First-principles data

Crystal & observed & Functional & Remark & a-axis lattice constant [Å] & b [Å] & Lattice constant c [Å] \\
\hline
wittichenite (BiCu3S3) & a = 6.706 Å (300 K, powder XRD, on the paper's own axes) & vdW-DF2 & it relaxed far from the starting structure & 7.274 & 8.509 & 10.395 \\